Calculated properties

| compound | symmetry | case | method | remark | calculated band gap [eV] | experimental value |
|---|---|---|---|---|---|---|
| monoclinic As2Se3 | - | +0.75% biaxial strain parallel to (010) | HSE12 | - | 2.35 | unstrained As2Se3 (monoclinic, P21/c): optical gap = 2.0 eV (single crystal, 10 K, direct-transition fit to absorption edge) |
| ordered MgAs0.5P3.5 | P1 | - | PBEsol0+SOC | - | 1.61 | - |
| SnTiSi2O7 | C2 | - | HSE06 hybrid DFT | - | 2.62 | - |
| VCuNi | P-6m2 | - | HSE06 hybrid DFT | - | 0.00 | - |
| Cs2KInBr4 | P2/m | under an applied pressure of 4.5 GPa | HSE06 hybrid DFT | - | 3.53 | - |
| ordered Ga0.5Al0.5N | R3m | under biaxial strain of +3.6% in the (0001) plane, other dimensions fixed | HSE06 hybrid DFT | - | 3.38 | - |
| GeSe | R-3m | [1-100]–[11-20] shear strain: +2.4% | HSE06 hybrid DFT | doubtful: so small a gap may close between the k-points | 0.08 | unstrained GeSe (Pnma): band gap = 1.2 eV (optical) |
| ordered W0.5Mo0.5Pt2 | P4/mmm | under uniaxial strain of +1.6% in the [001] direction | TPSS | - | 0.00 | - |
| Ba2PtZnN | P4/mmm | - | BEEF-vdW | - | 0.00 | - |
| Al2SeSBr2 | P-1 | using the Al2SeSCl2 cell parameters | rVV10 | - | 2.84 | - |
| In2GeF4 | I4/mmm | - | MS0 | - | 1.21 | - |
| AlVO4 | F-43m | at 1.5 GPa | LDA+U | - | 3.52 | - |